First-principles data

Task: estimate the DFT (r2SCAN) result for AuAsI4 [C2].
Answer: net magnetic moment μ 0.0 μB/atom

Q: What does DFT (r2SCAN) give for SrLuReH6 [F-43m, no. 216]?
A: The calculated energy band gap is 2.4 eV.

Q: What does PBEsol with the coupling to phonons give for AcRhH3 [Pm-3m, no. 221]?
A: The Sommerfeld constant γ is 5.21 mJ/(mol K²).

Task: estimate the the Bethe-Salpeter equation (on r²SCAN's bands) result for GaBF4 [Pbcn].
Answer: Eb^BSE (lowest singlet exciton) 1.476 eV, energy of the first bright exciton relative to the lowest singlet exciton 0.000 meV, energy of the first non-dark singlet exciton relative to the lowest singlet 0.000 meV, total oscillator strength f_tot of the first bright exciton 6.58 per nm³, oscillator strength f of the lowest-energy bright exciton, maximized over light polarization 19.8 per nm³ and energy of the lowest singlet exciton relative to the lowest triplet 2221.3 meV

Task: estimate the DFT (LDA) result for LiAlCl4 [P2/c, no. 13].
Answer: inverse absorption coefficient α⁻¹ at 30.4 nm from time-dependent density functional theory 325.8 nm, inverse absorption coefficient α⁻¹ at 58.4 nm from time-dependent density functional theory 11.1 nm, reflectivity at 30.4 nm (TDDFT) 0.38 %, reflectivity at 58.4 nm (TDDFT) 11.2 % and optical penetration depth at 30.4 nm divided by that at 58.4 nm 29.2

Task: estimate the r²SCAN+rVV10, from the optical spectrum result for BaSnGeH [P4/nmm, no. 129].
Answer: intraband plasma energy ħω_p 4.78 eV

Q: What does DFT (r2SCAN) give for Mg3Hg [P63/mmc]?
A: The atomic volume is 21 Å3/atom.
In experiments on it, the volume is 22.16 Å³/atom (diffraction).

Q: What does rev-vdW-DF2 give for PbMg(CO3)2 [R-3, no. 148]?
A: The formation enthalpy is -1.8 eV atom⁻¹.

Q: What does DFT (r2SCAN) give for BaCaPd4 [F-43m, no. 216]?
A: The formation enthalpy is -0.6 eV atom⁻¹.

Q: What does DFT (r2SCAN) give for NeCaF2 [Fm-3m]?
A: The net magnetic moment μ is 0.0 μB/atom.

Q: What does DFT (r2SCAN) give for Sr4CdGe3 [Pmm2, no. 25]?
A: The density ρ is 4.62 g/cm^3, the energy above the lowest-energy combination of other phases is 35 meV/atom, the E_coh per atom is 3.10 eV atom⁻¹ and the electronic density of states at the Fermi level N(EF) is 0.33 per eV per atom.

Task: estimate the r²SCAN+D4 result for SbSeI [Pnma].
Answer: calculated energy band gap 1.7 eV
As measured, it has a band gap of 1.66 eV (indirect).

Q: What does r²SCAN+rVV10 give for K3SbS4 [Fmm2, no. 42]?
A: The density ρ is 2.70 g/cm^3 and the E_coh per atom is 3.31 eV atom⁻¹.

Task: estimate the DFT (r2SCAN) result for MgIn2Se4 [Fd-3m, no. 227].
Answer: net magnetic moment μ 0.0 μB/atom

Q: What does hybrid DFT (HSE06) give for SrZn3Te4 [I-42m, no. 121]?
A: The net magnetic moment μ is 0.0 μB/atom.

Q: What does DFT (r2SCAN) give for HfZrAu2Ga2 [P-6m2]?
A: The unscreened plasma frequency ωp from the r²SCAN functional is 2.23 eV, the line resistivity at 8 nm linewidth and 300 K (square cross-section, r2SCAN) is 105.8 μΩ cm, the phonon contribution to the resistivity at 77 K (Ziman formula, r2SCAN meta-GGA) is 10.37 μΩ cm, the phonon-limited (1/ρ)(dρ/dT) at T = 300 K from r2SCAN is 0.35 % per K, the Drude relaxation time at 300 K (r2SCAN) is 18.2 fs and the ρ_max/ρ_min over crystal directions is 2.13.

Task: estimate the DFT (r2SCAN) result for HoZrO3 [Pnma, no. 62].
Answer: atomic volume 13 Å3/atom

Task: estimate the DFT (r2SCAN) result for Ba4CdGa [P4/mmm].
Answer: formation enthalpy -0.3 eV atom⁻¹

Q: What does DFT (r2SCAN) give for Mg2Pd5Pb [P4/mmm, no. 123]?
A: The net magnetic moment μ is 0.0 μB/atom.

Task: estimate the optB86b-vdW result for 3R-NbSe2.
Answer: net magnetic moment μ 0.0 μB/atom

Task: estimate the hybrid DFT (HSE06) result for MgZrN2 [P-6m2, no. 187].
Answer: calculated Eg^dir 2.03 eV

Q: What does DFT (PBEsol) give for SrPtH3 [Pm-3m, no. 221]?
A: The net magnetic moment μ is 0.0 μB/atom.

Q: What does DFT (PBEsol) give for YSn3Sb4 [Pm-3m, no. 221]?
A: The density ρ is 6.70 g/cm^3 and the electronic density of states at the Fermi level N(EF) is 0.45 per eV per atom.

Q: What does r²SCAN+D4, averaged at 300 K give for BiCl3 [Cmcm, no. 63]?
A: The mean hole effective mass mh* is 1.98 m0.